First-principles data

| formula | symmetry | system | theory | remark | result | experiment |
|---|---|---|---|---|---|---|
| SrNi2Ge | R-3m | (11-20) surface, 4.1 Å film | PBEsol | - | density of states within about 0.2 eV of the Fermi level 0.492 states/eV per atom | - |
| YScSe$_2$O$_6$F$_2$ | Pm | - | EV93 | doubtful | hole mass (harmonic mean over directions) 2.191 m_e | - |
| LaSb$_2$O$_4$Cl | P4/mmm | - | HSE06 | - | volume 16.6 Å³ per atom | - |
| LaCo$_2$BP | I4mm | neutral missing Co atom, 25-atom cell, μ$_i$ = μ$_i$(pure element) | PBEsol | - | defect formation energy 2.21 eV | - |
| (100)-oriented Fr$_2$HgF$_2$Cl$_2$ surface | I4/mmm | 9.9 Å thick layer | r2SCAN | - | calculated smallest direct gap 3.261 eV | - |
| (11-20)-oriented Ru$_3$Rh$_3$Co surface | R3m | 4.0 Å thick layer | r2SCAN | doubtful | mean distance to the nearest neighbour 2.465 Å; distance between the film's outermost nuclei 2.543 Å; shortest distance between two atoms 2.230 Å | - |
| (110)-oriented Sc$_2$RuSn surface | P4/mmm | 6.8 Å thick layer | vdW-DF-cx | doubtful | density of states within about 0.2 eV of the Fermi level 0.789 states/eV per atom | - |
| V$_2$Ir$_3$Al | P4/mmm | Zn dopant on an Al site, site fraction 1/4 | PBEsol | - | substitution energy 1.24 eV | - |
| Ge11Si | C2 | As substituting for Ge (site 4 of 8), 1 in 33 | r2SCAN | - | lattice constant a 5.676 Å; lattice constant b 17.01 Å; lattice constant c 5.677 Å; mean distance from the doped site to its 4 nearest neighbours 2.508 Å; change in volume per atom 1.292 % | - |
| Sr2InTaO6 | C2/m | Se substituting for O (3-fold site), 1 in 24 | evGW0@r²SCAN | - | calculated widest gap near the Fermi level 5.207 eV; calculated gap between filled and empty levels 5.207 eV | undoped Sr2InTaO6 (P21/c): band gap = 3.84 eV (powder, diffuse reflectance) |
| W3Ag | Pm-3m | neutral Ag-on-W antisite, 32-atom cell, W-rich | OFR2 | doubtful: it includes the strain energy of another functional's geometry | defect formation energy -1.27 eV | - |
| (010)-oriented Ti$_5$In surface | Amm2 | 4.4 Å thick layer | r2SCAN | - | density of states within about 0.2 eV of the Fermi level 1.352 states/eV per atom | - |
| GaAl2N2As | P1 | neutral Cu interstitial, 24-atom cell | HSE12s | - | density of states within about 0.4 eV of the Fermi level 0.094 states/eV per atom | - |
| (100)-oriented K$_3$NiO$_2$ surface | P4$_2$/mnm | 12.0 Å thick layer | HSE06 | - | largest spin moment on one atom 0.936 μB | - |
| double perovskite Ca$_2$OsInO$_6$ | - | neutral Ca-on-In antisite, 40 atoms per supercell | r²SCAN+D3(BJ)-ATM | not the ground state | calculated widest gap near the Fermi level 0.661 eV; calculated gap between filled and empty levels 0.000 eV | - |
| Ga$_2$PAs | R-3m | - | r2SCAN | - | energy of formation -0.32 eV per atom | - |
| CaZn$_2$GaAl | I-4m2 | Mg dopant on a Zn site, site fraction 1/10 | r2SCAN | - | lattice constant a 4.104 Å; lattice constant c 11.39 Å; mean distance from the doped site to its 5 nearest neighbours 2.689 Å; change in volume per atom 2.219 % | - |
| RuRh2Pd | R-3m | (10-10) surface, 7.7 Å film | HSE06 | - | density of states within about 0.2 eV of the Fermi level 0.892 states/eV per atom | - |
| V5Pd7 | C2/m | neutral B interstitial, 36-atom cell | PBEsol | - | largest shift of a host atom 0.189 Å | - |
| ScAgTe2 | R3m | neutral Te vacancy (4-fold site), 28-atom cell, from the pure elements | SevenNet-0 (machine-learned potential) | - | defect formation energy 2.26 eV | - |
| Ta$_2$PdS$_6$ | C2/m | - | TM | - | density of states within about 0.4 eV of the Fermi level 0.127 states/eV per atom | - |
| Mn$_4$GaAl | - | (100)-oriented film, ~8 Å thick ({110} of the parent tetragonal lattice), outermost Al replaced by Si | r2SCAN | - | net moment 1.96 μB per atom | - |
| Sn$_2$Ge$_3$Si$_3$ | Amm2 | neutral missing Sn atom, 32-atom cell, μ$_i$ = μ$_i$(pure element) | r2SCAN | - | defect formation energy 2.19 eV | - |
| TaWMo$_2$N$_4$ | C2 | neutral C interstitial, 24-atom cell, μ$_i$ = μ$_i$(pure element) | PBEsol | - | defect formation energy 3.67 eV | - |
| (11-20)-oriented GaAl$_4$P$_2$As$_3$ surface | R3m | 7.9 Å thick layer | LDA | - | electron affinity 4.46 eV | - |
| GaNbO$_4$ | P2/c | Mo dopant on a Nb site, site fraction 1/8 | r²SCAN+D3(BJ) | - | calculated widest gap near the Fermi level 2.327 eV; calculated gap between filled and empty levels 0.609 eV | - |
| Al$_5$InN$_5$As | Cm | - | MACE-MPA-0 (machine-learned potential) | - | bulk modulus 154 GPa | - |
| (110)-oriented Ba$_2$Zr$_3$O$_8$ surface | C2/m | 17.2 Å thick layer | r²SCAN+rVV10 | - | ionization potential 5.24 eV | - |
| Ba$_3$HfTi$_2$O$_9$ | P-3m1 | - | HSE06 | - | calculated widest gap near the Fermi level 3.705 eV; calculated gap between filled and empty levels 3.705 eV | - |
| Sc4Au3In | R-3m | (11-20) surface, 7.2 Å film | SOGGA | doubtful: it includes the strain energy of another functional's geometry | surface energy 1.29 J/m² | - |
| (10-10)-oriented Ca$_3$Mg$_3$In$_2$Ga surface | P-62m | 20.6 Å thick layer | HSE12 | - | calculated band gap 0.00 eV | - |
| InGa$_3$As$_2$Sb$_2$ | Cm | Sn dopant on an As site (next to 3 Ga and 1 In), 25% Sn doping | r2SCAN | - | lattice constant a 14.29 Å; lattice constant b 4.302 Å; lattice constant c 7.380 Å; mean distance from the doped site to its 4 nearest neighbours 2.662 Å; change in volume per atom 2.740 % | - |